Simulation summary

r2SCAN run on TiGa (Pnma) finished: density = 5.99 g/cm³, cohesive energy = 4.24 eV/atom, states at Fermi level = 0.67 per eV per atom
PBEsol run on CaLu2O4 (Pnma) finished: energy of formation = -3.4 eV per atom
r2SCAN run on La16Pd15GeSb32 (I-42m) finished: net moment = 0.0 μB per atom
r2SCAN+rVV10 run on TlNdTe2 (R-3m), neutral thallium monovacancy (remark: 4f moments left out) finished: change of the net moment by a vacancy = 0.00 μB
r2SCAN+rVV10 run on tellurobismuthite (Bi2Te3), no spin finished: volume = 35 Å³ per atom [observed: Bi2Te3 (R-3m): volume = 33.87 Å³/atom (diffraction)]
LDA run on hexagonal NbSi2(11-21) surface finished: surface energy = 2.3 J/m²
r2SCAN run on Ti4CO5 (C2) finished: net moment = 0.0 μB per atom
r2SCAN+U run on Mg3NiO4 (R-3m) (remark: the magnetic order is undecided) finished: net moment = 0.2 μB per atom
HSE06 run on SiSe2 (P21/c) finished: computed least direct gap = 3.14 eV
r2SCAN run on HeMg6Nb2Rh8 (Fmmm), no spin finished: volume = 15 Å³ per atom
r2SCAN+rVV10 run on LiNi4Al8 (I4/mmm) finished: shear modulus = 78 GPa, Young's modulus = 194 GPa
r2SCAN+rVV10 run on Rb3Na (P63/mmc) finished: shear modulus = 1 GPa, Young's modulus = 3 GPa
r2SCAN run on Hf8C4N (R-3m), dilute Ag dopant finished: heat of solution of Ag = 2.45 eV, heat of solution of Ag at saturation = 2.57 eV, change of volume by one atom of Ag = -0.5 Å³
r2SCAN+rVV10 run on Gd3Bi2O8 (Cm) (remark: the magnetic order is undecided) finished: net moment = 0.0 μB per atom
r2SCAN run on Y2InAl2 (Cmmm) finished: bulk modulus = 70 GPa
HSE06 run on InZr3N2 (P63/mmc) finished: computed band gap = 0.0 eV